β-oxalic acid (C2H2O4), at 2 GPa by MACE-MPA-0+D3(BJ) (machine-learned potential) (remark: doubtful: it relaxed to a cell whose proportions differ from the given one's by over 8%; without LO-TO splitting) -> top zone-centre optical mode 2443 cm-1
BaAgZn2Ga (Imm2), at 2 GPa by HSE (remark: without LO-TO splitting) -> top zone-centre optical mode 177 cm-1
CuK5O4 (No. 12) by r²SCAN (remark: without LO-TO splitting) -> top zone-centre optical mode 496 cm-1
B2NSb (No. 122) by GGA-PBEsol (remark: without LO-TO splitting) -> top zone-centre optical mode 805 cm-1
TiCuGaAl (Pmmm), on the lattice of HfCuGaAl by HSE12s (remark: without LO-TO splitting) -> top zone-centre optical mode 300 cm-1
ZnIrTaMg (No. 216) by GGA-PBEsol (remark: without LO-TO splitting) -> top zone-centre optical mode 309 cm-1
Ca2N2S (No. 15), +1.6% uniaxial deformation along [010] by GGA-PBEsol (remark: without LO-TO splitting) -> top zone-centre optical mode 1576 cm-1
LiScBaSSe2 (No. 63), (100) plane strained biaxially by -1% by GGA-PBEsol (remark: without LO-TO splitting) -> top zone-centre optical mode 453 cm-1
Ag4TiMg (No. 65) by HSE (remark: without LO-TO splitting) -> top zone-centre optical mode 248 cm-1
Sr2Pd2Ag (Immm), +0.75% shear strain between [010] and [100] by MACE-MPA-0 (machine-learned potential) (remark: without LO-TO splitting) -> top zone-centre optical mode 146 cm-1
CdRbPO4 (No. 82) by r²SCAN (remark: without LO-TO splitting) -> top zone-centre optical mode 1024 cm-1
AlInCaGe2 (No. 156) by GGA-PBEsol (remark: without LO-TO splitting) -> top zone-centre optical mode 269 cm-1
Ni3V2O8 (P-1) by CHGNet 0.3.0 (machine-learned potential) (remark: without LO-TO splitting) -> top zone-centre optical mode 811 cm-1; vs experiment: Ni3V2O8 (orthorhombic Kagome-staircase, Cmce): highest zone-centre phonon 885 cm⁻¹ (powder, 300 K, FTIR transmission)
Sn6Se5Te (No. 12) by r²SCAN (remark: without LO-TO splitting) -> top zone-centre optical mode 134 cm-1
PbBeS2 (No. 12) by PET-OMAD-S (machine-learned potential) (remark: without LO-TO splitting) -> top zone-centre optical mode 595 cm-1
HgCd5Se4Te2 (No. 156), +4.5% uniaxial deformation along [11-20] by MACE-MPA-0+D3(BJ) (machine-learned potential) (remark: without LO-TO splitting) -> top zone-centre optical mode 181 cm-1
BaScSiF (P4/nmm) by HISS (remark: without LO-TO splitting) -> top zone-centre optical mode 329 cm-1
NiPt2Au9 (C2/m), -1.5% biaxial strain in the (001) plane by PET-OMat-S (machine-learned potential) (remark: without LO-TO splitting) -> top zone-centre optical mode 163 cm-1
InBiSb2Te6 (No. 160) by r2SCAN+D3(BJ) (remark: without LO-TO splitting) -> top zone-centre optical mode 169 cm-1
Nb2C (P-3m1), +0.8% biaxial strain in the (10-10) plane by GGA-PBEsol (remark: without LO-TO splitting) -> top zone-centre optical mode 648 cm-1
SrNaAs (No. 216) by PBEsol+D3 (remark: without LO-TO splitting) -> top zone-centre optical mode 160 cm-1
MoN (No. 194), -0.5% uniaxial deformation along [0001] by HSE12s (remark: without LO-TO splitting) -> top zone-centre optical mode 661 cm-1
InRu2Y3 (No. 123), (110) plane strained biaxially by +1% by SevenNet-l3i5 (machine-learned potential) (remark: without LO-TO splitting) -> top zone-centre optical mode 181 cm-1
Al3In2Sb5 (No. 44) by r²SCAN (remark: without LO-TO splitting) -> top zone-centre optical mode 311 cm-1
CdFeCs2C6N6 (No. 225), at 2 GPa by GGA-PBEsol (remark: without LO-TO splitting) -> top zone-centre optical mode 2208 cm-1
Y6C2NO3 (No. 12), at 6 GPa by GGA-PBEsol (remark: without LO-TO splitting) -> top zone-centre optical mode 577 cm-1
MnPdLaGe2 (No. 119), (110) plane strained biaxially by +2% by SevenNet-0 (machine-learned potential) (remark: without LO-TO splitting) -> top zone-centre optical mode 175 cm-1
LaAgCdAs2 (P3m1) by r²SCAN (remark: without LO-TO splitting) -> top zone-centre optical mode 180 cm-1
Ti6O (P-31m), +2.4% uniaxial strain along [0001] by r²SCAN (remark: without LO-TO splitting) -> top zone-centre optical mode 490 cm-1
ZnSc2O4 (No. 160) by GGA-PBEsol (remark: without LO-TO splitting) -> top zone-centre optical mode 660 cm-1
Ga2PdPtTi2 (No. 187), at 4 GPa by r²SCAN (remark: without LO-TO splitting) -> top zone-centre optical mode 308 cm-1
CoPSe (Pmn21) by GGA-PBEsol (remark: without LO-TO splitting) -> top zone-centre optical mode 420 cm-1